| compound | space group | system | functional | remark | result | expt. |
|---|---|---|---|---|---|---|
| ordered AlAs0.5P0.5 | P2_1/m | - | PBE | doubtful | mean electron mass 0.20 electron masses | - |
| ordered PtS0.5Se1.5 | P2/m | 2D sheet, 2L | r2SCAN | - | electron affinity 4.7 eV | - |
| Ta2S5 | C2/m | 2D sheet, 1L nanosheet | PBE+D3(BJ) | - | energy of formation -0.8 eV per atom | - |
| Mo2SSeTe2 | P3m1 | Bi incorporated on the Mo sublattice (next to 6 Te), site fraction 1/8 | r²SCAN+rVV10 | - | lattice constant a 3.360 Å; lattice constant c 14.33 Å; mean distance from the doped site to its 6 nearest neighbours 3.101 Å; change in volume per atom 4.732 % | - |
| Na3AsS4 | P-42_1c | (001) surface, t_film = 18.0 Å | rev-vdW-DF2 | doubtful: it includes the strain energy of another functional's geometry | surface energy 0.4 J/m² | - |
| RuRh | C2/m | - | r2SCAN | - | lattice constant a 9.766 Å; lattice constant b 2.702 Å; lattice constant c 4.697 Å; density 12.40 g/cm³; mean distance to the nearest neighbour 2.644 Å; β of the conventional cell 118.2 ° | - |
| SiSe2 | Ibam | - | PBEsol+D3(BJ) | - | calculated widest gap near the Fermi level 1.594 eV; calculated gap between filled and empty levels 1.594 eV | SiSe2 (phase not stated): band gap 2.4 eV |
| CoAl | - | (110) film, about 10 Å thick | r²SCAN+rVV10 | - | work function 5.0 eV | - |
| Ac | Fm-3m | Cs on a lattice site, with 6.25% cesium | LDA | - | density of states within about 0.4 eV of the Fermi level 1.471 states/eV per atom | - |
| TiOBr | Pmmn | - | rev-vdW-DF2 | - | volume 18 Å³ per atom | volume 18.77 Å³/atom (diffraction) |
| FeNiB2 | Pmn2_1 | (010) surface, t_film = 15.3 Å | BLYP | - | work function 4.0 eV | - |
| Pb3SnSeTe3 | P4/mmm | (110) surface, t_film = 16.1 Å | SevenNet-0 (machine-learned potential) | - | surface energy 0.1 J/m² | - |
| ordered Ga0.5Al0.5As | R3m | - | BLYP | - | calculated band gap 1.0 eV | - |
| W3S4Se2 | Cm | 2D sheet, 4L | PBE+D3(BJ) | - | mean distance to the nearest neighbour 2.435 Å; height between the outermost atoms 21.94 Å; mean spacing of the layers 6.208 Å | - |
| ordered CaSe0.5Te0.5 | R3m | (11-20) surface, t_film = 9.5 Å | WC | - | calculated band gap 2.4 eV | - |
| α-Ga2O3 | - | (0001) surface, t_film = 4.5 Å | PBEsol | - | ionization potential 6.2 eV | - |
| ordered Ge0.5Si0.5O2 | P2_1/c | (001) surface, t_film = 9.4 Å | PBEsol+D3 | - | calculated smallest direct gap 2.456 eV | - |
| K5NaSb2O8 | P2 | - | HSE06@PBE | - | calculated widest gap near the Fermi level 3.547 eV; calculated gap between filled and empty levels 3.547 eV | - |
| InGa3As3Sb | Cm | - | PET-OMAD-S (machine-learned potential) | - | energy of formation -0.2 eV per atom | - |
| low cristobalite (SiO2) | - | (100) surface, t_film = 5.0 Å | PBEsol | - | surface energy 0.7 J/m² | SiO2 (amorphous): mean surface energy 0.27 J/m² (surface enthalpy) |
| ordered Sc0.5In0.5N | P3m1 | - | PET-OMAD-S (machine-learned potential) | - | shear modulus (Hill average) 46.85 GPa; Young's modulus (Hill average) 126.4 GPa; elastic constant C11 219.1 GPa; elastic constant C12 120.9 GPa; elastic constant C13 101.5 GPa; elastic constant C33 180.6 GPa | - |
| rock-salt GaN | - | (001) surface, t_film = 12.8 Å | WC | - | ionization potential 4.8 eV | GaN (P63mc): ionisation energy 7.5 eV (p-type; sum of electron affinity and band gap) |
| Co2AlSi2 | P-3m1 | (0001) surface, 4.6 Å film | PBEsol | - | work function 5.1 eV | - |
| Zr2Ti2VN5 | Imm2 | (010) surface, t_film = 4.4 Å | r2SCAN | doubtful | work function 2.6 eV | - |
| Cu3TaSe3S | R3m | - | PET-OMAD-S+D3(BJ) (machine-learned potential) | - | energy of mixing from Cu3TaS4 and Cu3TaSe4 in the P-43m structure -3.387 meV/atom | - |
| Na6AuAgO4 | Cmmm | - | WC | - | calculated band gap 1.7 eV | - |
| ZrN | P-3m1 | C substituting for N, 1 in 18 | SCAN | - | density of states within about 0.4 eV of the Fermi level 0.294 states/eV per atom | - |
| Cd4Hg2SSe5 | P3m1 | Bi incorporated on the Se sublattice (site 2 of 5), site fraction 1/15 | PBE | doubtful: the moment doesn't fit the electron count, so bands are partly filled on this k-mesh | net spin moment of the cell 0.778 μB; largest spin moment on one atom 0.212 μB | - |
| In2CS | R3m | (11-20) surface, t_film = 7.7 Å | LDA | - | calculated band gap 0.5 eV | - |
| CsHClF | Ima2 | (010) surface, t_film = 6.9 Å | LAK | - | electron affinity 1.4 eV | - |
| ordered Cd0.25Zn0.75O | P3m1 | neutral O vacancy (site 2 of 4), 32-atom supercell, referenced to the pure elements | PBEsol | - | defect formation energy 4.0 eV | - |
| W | - | (111) surface, t_film = 7.3 Å | r²SCAN+rVV10 | doubtful: it includes the strain energy of another functional's geometry | surface energy 4.3 J/m² | W (Im-3m): mean surface energy 2.9 J/m² (crystal-vapour) |